MS-PBEl predicts that Ni2TiSiGe [#42] has a computed band gap of 0.00 eV. r²SCAN gives a (101)-oriented In4Rh5Mn surface [#123] (12.4 Å thick film) a mean distance to the nearest neighbour of 2.673 Å, a distance between the film's outermost nuclei of 11.79 Å and a shortest distance between two atoms of 2.512 Å. r²SCAN gives an As-on-O substitution in rock salt barium monoxide [#225] (1/16 substitution) a net spin moment of the cell of 1 μB. r²SCAN gives a neutral Zr-on-Sb antisite defect in Pd9ZrSb2 [#123] (24-atom supercell) a density of states within about 0.4 eV of the Fermi level of 0.370 states/eV per atom. r²SCAN gives PdBaP [#187] (remark: doubtful) a density of states within about 0.4 eV of the Fermi level of 0.689 states/eV per atom. r²SCAN gives Nb4CoPt3Ge4 [Pm] a density of states within about 0.4 eV of the Fermi level of 0.570 states/eV per atom and an energy of mixing from NbCoGe and NbPtGe in the Pnma structure of 0.654 meV/atom. PBEsol predicts that Mo2W4C3 [#8] has a volume of 12.3 Å³ per atom. r²SCAN predicts that a Zr-on-Al substitution (6-fold site) in Al3Cu2 [#164] (1/27 substitution) (remark: doubtful) has a substitution energy of 1.12 eV. r²SCAN gives a (11-20)-oriented Au3BaSi surface [#160] (13.5 Å thick film) (remark: doubtful: the cells may differ in a second way, such as a distortion that only some of them made, so their differences needn't come from the stated change) a surface energy of 0.80 J/m². PBEsol predicts that europium sesquioxide [#12] has a lattice constant a of 13.98 Å, a lattice constant b of 3.584 Å and a lattice constant c of 8.726 Å. Experimentally, it has a = 14.12, b = 3.6, c = 8.82 Å (on the paper's own axes). HSE06 predicts that a (11-20)-oriented NiFe2Mn surface [#156] (6.1 Å thick film) (remark: doubtful: it includes the strain energy of another functional's geometry) has a surface energy of 1.30 J/m². PBEsol gives a B-on-N substitution (site 1 of 5) in W2TiCr2N5 [#156] (1/20 substitution) (remark: doubtful) a density of states within about 0.4 eV of the Fermi level of 0.544 states/eV per atom, a spin polarisation near the Fermi level of -0.30 %, a net spin moment of the cell of 0.430 μB and a largest spin moment on one atom of 1.510 μB. WC predicts that a neutral Te vacancy (site 2 of 2) in Y6Sb2AsTe3 [#2] (36-atom supercell) has a density of states within about 0.4 eV of the Fermi level of 0.408 states/eV per atom. HSE06 gives Au4PtCr3 [#65] (remark: not the ground state) a computed band gap of 0.00 eV. PBEsol gives MnSc6As2 [#189] a volume of 19.1 Å³ per atom. vdW-DF3-opt2 gives Y2CS [#166] a computed gap between filled and empty levels of 0.000 eV. HSE06 predicts that AlGa3La [#107] has a density of states within about 0.2 eV of the Fermi level of 0.297 states/eV per atom. SevenNet-l3i5 (machine-learned potential) gives an In-on-Au substitution in Au4Ti [#12] (1/24 substitution) a substitution energy of 0.12 eV. BLYP+D3 gives a two-dimensional crystal of kermesite (antimony oxysulfide) [#2] (2-layer stack) a hole mass (harmonic mean over directions) of 1.741 m_e. rVV10 gives a Zr-on-Hf substitution (site 2 of 3) in Hf3S4Te2 [#156] (1/12 substitution) a substitution energy of -0.07 eV. r²SCAN gives a neutral Zn vacancy in Sn2Zn2La3 [#71] (35-atom supercell, elemental reference states) a defect formation energy of 1.28 eV. MACE-MPA-0 (machine-learned potential) predicts that the (010) surface of ScBi2AlO6 [P21/c] (5.6 Å film) has a surface energy of 0.57 J/m². PBEsol gives a (0001)-oriented Sn7In2 surface [#162] (8.6 Å thick film) a mean distance to the nearest neighbour of 3.235 Å, a distance between the film's outermost nuclei of 5.244 Å and a shortest distance between two atoms of 3.234 Å. OFR2 gives a Re-on-Pt substitution in L1₂-ordered AgPt3 (1/24 substitution) (remark: doubtful: it includes the strain energy of another functional's geometry) a substitution energy of 0.62 eV. LDA gives a neutral Pd-on-Cu antisite defect in CuPdHf4 [#123] (54-atom supercell, elemental reference states) (remark: doubtful: it includes the strain energy of another functional's geometry) a defect formation energy of -1.30 eV. r2SCAN+SOC predicts that GaAu4La2Ge3 [#21] has a density of states within about 0.4 eV of the Fermi level of 0.342 states/eV per atom. PBEsol predicts that Mo2W3V3 [#71] (remark: without LO-TO splitting) has a top optical phonon of 302 cm⁻¹. r²SCAN predicts that a (11-20)-oriented CuNiLa2Ge2 surface [#187] (4.2 Å thick film) has a mean distance to the nearest neighbour of 2.481 Å, a distance between the film's outermost nuclei of 2.432 Å and a shortest distance between two atoms of 2.326 Å. r2SCAN+rVV10 gives a (11-20)-oriented Ni3PtSc4 surface [#166] (11.2 Å thick film) (remark: doubtful: it includes the strain energy of another functional's geometry) a surface energy of 1.62 J/m². r²SCAN gives a (010)-oriented IrSr2Ge surface [#38] (11.8 Å thick film) a mean distance to the nearest neighbour of 2.756 Å, a distance between the film's outermost nuclei of 9.621 Å and a shortest distance between two atoms of 2.387 Å. MACE-MPA-0+D3(BJ) (machine-learned potential) gives a two-dimensional crystal of Tl2SrO2 [#166] (3-layer stack) a cleavage energy of 0.37 J/m². r²SCAN gives a sheet of TaW2SnS8 a lattice constant a of 3.311 Å, a lattice constant b of 11.69 Å and a height between the outermost atoms of 3.126 Å.